Simulation summary

## Cu2ZnSnSe4 [P-42m]
PBEsol results
computed band gap: 0.00 eV
measured: Cu2ZnSnSe4 (I-4): band gap = 1.0 eV

## RbKSb2S4 [C2], +0.8% biaxial strain in the (001) plane
PBEsol results
computed band gap: 1.53 eV

## tetragonal copper cadmium germanium selenide, [100] axis strained uniaxially by +0.8%
r2SCAN+D3(BJ)-ATM results
computed band gap: 0.18 eV
measured: unstrained Cu2CdGeSe4 (α, stannite type, I-42m): band gap = 1.2 eV

## HfSnPtSe6 (hafnium tin platinum selenide) [P312, No. 149]
r2SCANh results
computed band gap: 1.45 eV

## Ba4AsBr5 [Immm, No. 71]
DD-r2SCANH results
computed band gap: 3.23 eV

## strontium orthoplumbate [P21/m, No. 11]
revPBE0 results
computed band gap: 3.95 eV
measured: Sr2PbO4 (orthorhombic Pbam): band gap = 1.75 eV (powder, 300 K, UV-Vis diffuse reflectance)

## Te2As2S [R-3m, No. 166]
HSE06+D3 results
computed band gap: 1.01 eV

## Pt-Ag-Cu compound PtAgCu6 [P4/mmm, No. 123]
HSE06 results
computed band gap: 0.00 eV

## Ag5Zn [P-6m2]
PBEsol results
computed band gap: 0.00 eV

## AgAlSiSe4 [I-4], -2% uniaxial strain along [001]
HSE06 results
computed band gap: 2.83 eV

## BiGaO2S [P4mm, No. 99]
HSE06+D3 results
computed band gap: 2.42 eV

## ordered Cs0.5Rb0.5LiSe [P4mm, No. 99], in the unit cell of CsRbLi2S2
evGW0@PBEsol results
computed band gap: 4.18 eV

## Fe-Co compound Fe2Co3 [I4/mmm, No. 139]
HSE12 results
computed band gap: 0.00 eV

## AgCuIn2Te4 (silver copper indium telluride) [I-4, No. 82], under 1 GPa pressure
HSE06 results
computed band gap: 1.05 eV

## ordered PbGe0.5Si0.5O4 [C2/m, No. 12]
HSE06 results
computed band gap: 1.37 eV

## HgSn4S5 (mercury tin sulfide) [R-3m, No. 166], in the unit cell of PbSn4S5
LDA results
computed band gap: 0.00 eV

## LiY2AuO2Te2 [P-4m2, No. 115]
HISS results
computed band gap: 1.66 eV

## NaSnP (sodium tin phosphide) [R3m, No. 160]
HSE06 results
computed band gap: 1.04 eV
measured: NaSnP (P63mc): band gap = 0.95 eV (powder, diffuse reflectance)

## Mg2CdZnSe4 [Amm2]
LDA results
computed band gap: 1.29 eV

## TaCoCuAl [F-43m]
LDA results
computed band gap: 0.00 eV

## cadmium diarsenide [I4122, No. 98]
LDA results
computed band gap: 0.26 eV
measured: band gap = 1.0 eV (298 K)

## BaAlGaSe4 [Ama2], +1.5% uniaxial strain along [001]
GLLB-SC results
computed band gap: 4.11 eV

## Ta-W-Pd compound TaWPd2 [P4mm, No. 99]
r2SCAN+SOC results
computed band gap: 0.00 eV

## Mo-Ru compound Mo2Ru3 [I4/mmm, No. 139]
AM05 results
computed band gap: 0.00 eV

## delafossite InCuO2 [R-3m, No. 166]
HSE06 results
computed band gap: 1.67 eV

## CsAuZrF6 (cesium gold zirconium fluoride) [C2, No. 5]
HSE06 results
computed band gap: 3.64 eV

## In6P3AsSb2 [P3m1, No. 156]
HISS results
computed band gap: 0.23 eV

## Hg3ZnSTe3 [R3m]
HSE06 results
computed band gap: 0.00 eV

## ottemannite (ditin trisulfide) [Pnma, No. 62], [010] axis strained uniaxially by +0.5%
HSE06 results
computed band gap: 1.57 eV
measured: unstrained Sn2S3 (Pnma): band gap = 1.09 eV

## yttrium oxide bromide [P4/nmm, No. 129]
Hartree-Fock+SOC results
computed band gap: 12.63 eV

## Sc2SiGeO7 [Cm, No. 8], ε_biax = -0.75% in the (001) plane
MN12-SX results
computed band gap: 6.73 eV

## La3Ti3Al2C2 (lanthanum titanium aluminum carbide) [Fmmm, No. 69]
SCAN results
computed band gap: 0.00 eV